Computed values

ordered Cd₀.₅Zn₀.₅GeO₃ [R3, rhombohedral] was studied in MACE-MPA-0 (machine-learned potential), where its cell volume per atom equals 11.7 A^3/atom.

Within r2SCAN, Hf2AlRu3 [P-3m1] is found to have a cell volume per atom of 15.6 A^3/atom.

Within PBEsol, GaO₃Sc [R-3, rhombohedral] is found to have a cell volume per atom of 10.6 A^3/atom.

Within PBEsol, HgK₄P₂ [R-3m, rhombohedral] is found to have a cell volume per atom of 34.9 A^3/atom. Experiment gives HgK4P2 (R-3m) a volume of 35.78 Å³/atom (diffraction).